Task: estimate the PBEsol result for Ir₃O₈Ru (No. 65).
Answer: formation energy per atom -1.0 eV/atom

Q: What does PBEsol give for ordered Si₀.₅Ge₀.₂₅Sn₀.₂₅ (No. 8)?
A: The formation energy per atom is 0.2 eV/atom.

Task: estimate the MACE-MPA-0 (machine-learned potential) result for Cd₂Hg₃Se₂Te₃ (No. 44).
Answer: formation energy per atom -0.3 eV/atom

Q: What does optB86b-vdW give for HfO₉Pb₃TiZr (No. 6) (remark: doubtful: it includes the strain energy of another functional's geometry)?
A: The formation energy per atom is -2.7 eV/atom.

Q: What does r2SCAN give for Nb3HfO8 (Immm)?
A: The formation energy per atom is -3.0 eV/atom.

Q: What does PBE give for karrooite (magnesium dititanate) (No. 63) (remark: doubtful: it includes the strain energy of another functional's geometry)?
A: The formation energy per atom is -3.0 eV/atom.
Experiment gives it a formation enthalpy of -2509 kJ/mol (298 K, NIST-JANAF thermochemical tables).

Q: What does PBE give for Cs2PdHgI3Cl3 (Fmm2)?
A: The formation energy per atom is -1.1 eV/atom.

Q: What does PBEsol give for AlInO₃ (No. 155)?
A: The formation energy per atom is -2.3 eV/atom.